Simulation summary

orthorhombic RuPd2Co3Si3 (Amm2, No. 38) | PET-OMat-S (machine-learned potential) | formation enthalpy -0.46 eV/atom
h-boron nitride, [1-100]–[11-20] shear strain: +3.38% | GFN1-xTB (tight binding) | calculated minimum direct band gap 3.352 eV [expt.: BN (hexagonal (h-BN), P63/mmc): smallest direct gap = 6.4 eV (film, 300 K, photocurrent spectroscopy)]